Simulation summary

## La4Ni6Au2SiGe7 [I-42m], -1% biaxial strain in the (001) plane
PBEsol results
density of states N(E) averaged over approximately EF ± 0.4 eV: 0.555 states/eV per atom
total energy per atom referenced to zero strain: 1.869 meV atom⁻¹
average in-plane stress (tensile positive): -1.591 GPa

## VMo2 [I4/mmm]
r2SCAN results
volume: 14.8 Å³/atom

## rhombohedral In3Al2N4Sb [R3m, no. 160]
r2SCAN results
density of states N(E) averaged over approximately EF ± 0.2 eV: 0.109 states/eV per atom

## Ti3VO8 [C222]
LDA results
density of states N(E) averaged over approximately EF ± 0.4 eV: 0.335 states/eV per atom
spin polarization around the Fermi energy: 76.56 %
largest local spin magnetic moment μ_spin: 0.821 μB

## tetragonal Ti5Ni4Al [P4/mmm, no. 123]
MACE-MPA-0 (machine-learned potential) results
arithmetic mean of the Voigt and Reuss shear moduli: 35.62 GPa
Young's modulus (Voigt–Reuss–Hill average): 98.26 GPa
elastic stiffness constant C11: 154.8 GPa
elastic stiffness constant C12: 110.4 GPa
elastic stiffness constant C13: 133.5 GPa
elastic stiffness constant C33: 185.4 GPa

## BaCuSO [Pmmm], -0.75% uniaxial strain along [001]
LDA results
density of states N(E) averaged over approximately EF ± 0.2 eV: 0.409 states/eV per atom
mean carrier speed at the Fermi energy: 4.378 10⁵ m/s

## trigonal In2Al4As5P [P3m1, no. 156]
PBEsol results
formation energy: -0.34 eV atom⁻¹

## orthorhombic cadmium iron oxide [Imma, no. 74]
PBEsol results
remark: without LO-TO splitting
highest-frequency Γ mode without LO–TO splitting: 573 cm⁻¹
measured: CdFe2O4 (Fd-3m): highest zone-centre phonon = 644 cm⁻¹ (powder, Raman)

## SrMg2Ti2O7 [Cm]
HSE06 results
unit-cell parameter a: 5.668 Å
cell length b: 16.53 Å
cell parameter along the c axis: 3.948 Å
crystal density: 4.305 g cm⁻³
mean distance to the closest neighbouring atom: 1.970 Å

## orthorhombic WPt2Co [Cmcm, no. 63]
LDA results
density of states N(E) averaged over approximately EF ± 0.2 eV: 0.957 states/eV per atom
spin polarization around the Fermi energy: -17.98 %
largest local spin magnetic moment μ_spin: 0.242 μB

## orthorhombic UAu2 [Cmmm, no. 65]
PBEsol results
density of states N(E) averaged over approximately EF ± 0.4 eV: 1.579 states/eV per atom
largest local spin magnetic moment μ_spin: 2.133 μB
measured: UAu2 (P6/mmm): ordered moment = 1 μB (for U, 2 K, magnetometry and neutron diffraction)

## chalcopyrite zinc silicon diphosphide, (110) in-plane biaxial strain of -0.8%
HSE06 results
computed minimum direct energy gap: 1.916 eV
hole effective mass mh* harmonically averaged over directions: 0.298 m0
total energy per atom referenced to zero strain: 1.525 meV atom⁻¹
average in-plane stress (tensile positive): -1.615 GPa
measured: unstrained ZnSiP2 (I-42d): smallest direct gap = 3.03 eV (80 K, thermoreflection), hole mass = 0.4 m_e